Computed values

Compound  Space group  Method  Remark  Volume [Å³/atom]  lab value
monoclinic SnGe2Si9  Cm  PET-OMAD-S (machine-learned potential)  -  21.4  -
rhombohedral Sn5S2Se3  R-3m  DFT-PBE  -  26.7  -
B1 barium sulfide  -  DFT (LDA)  -  31.0  volume 32.58 Å³/atom (diffraction)
cubic In3GaSb4  P-43m  DFT-PBE  -  34.8  -
SnSi2  Imm2  PET-MAD-S 1.6 (machine-learned potential)  -  24.7  -
tetragonal AlGaN2  P4/mmm  PET-OMat-S (machine-learned potential)  -  9.1  -
rhombohedral HfTi2N3  R32  DFT-PBEsol  -  10.3  -
InGa3N4  Cm  PET-OMAD-S+D3(BJ) (machine-learned potential)  -  12.2  -
rucklidgeite (PbBi2Te4)  R-3m  DFT (LDA)  -  32.9  -
rhombohedral PdAuAl4  R-3m  PET-OMAD-S (machine-learned potential)  -  17.5  -
alpha-Mg3Bi2  P-3m1  DFT-PBEsol  -  27.5  -
tetragonal Ga3AlP4  I-42m  DFT-PBEsol  -  20.2  -
orthorhombic CuSn4  Ccce  PET-OMat-S (machine-learned potential)  -  25.0  -
ZrTiO4  P21212  PET-MAD-S 1.6 (machine-learned potential)  -  11.4  -
tetragonal CdHgTe2  P4/mmm  DFT (LDA)  -  26.4  -
M'-yttrium tantalate  P2/c  MACE-MPA-0+D3(BJ) (machine-learned potential)  -  12.4  volume 12.25 Å³/atom (diffraction)
Mg3ZnO4  C2/m  SevenNet-l3i5 (machine-learned potential)  -  9.8  -
tetragonal SrTiO3  I4/mcm  SevenNet-0 (machine-learned potential)  -  12.3  volume 11.84 Å³/atom (diffraction)
tetragonal yttrium oxyselenide (Y2O2Se)  I4/mmm  DFT-PBE  -  17.9  -
triclinic TiSnSe4O12  P-1  MACE-MPA-0 (machine-learned potential)  -  15.6  -
SiGe  Cm  DFT-PBE  -  22.1  -
BiBr  C2/m  r2SCAN+D3(BJ)  -  35.1  -
cubic Al3InSb4  P-43m  DFT-r2SCAN  -  30.8  -
ZrTiSeS3  Amm2  GFN1-xTB (tight binding)  doubtful: it relaxed to a cell whose proportions differ from the given one's by over 8%  21.0  -
Mg4ZnO5  Immm  rigid-ion Morse (force field)  -  9.4  -
Sb8Te3Se3  C2/m  PET-OMAD-S+D3(BJ) (machine-learned potential)  -  27.5  -
tetragonal Hg2SeS  P-4m2  Stillinger-Weber (force field)  -  26.6  -
NiAs-type nickel(II) telluride  P63/mmc  DFT (LDA)  -  17.5  volume 18.45 Å³/atom (diffraction)
double perovskite Cs2AgInF6  Fm-3m  DFT-PBEsol  -  18.3  -
hcp cadmium  P63/mmc  MACE-MPA-0 (machine-learned potential)  -  23.0  volume 21.59 Å³/atom (diffraction)
orthorhombic CaBi2  Cmcm  PET-OMat-S (machine-learned potential)  -  31.6  volume 30.82 Å³/atom (diffraction)
monoclinic NbWSe4  Cm  PBE+D3(BJ)  -  20.2  -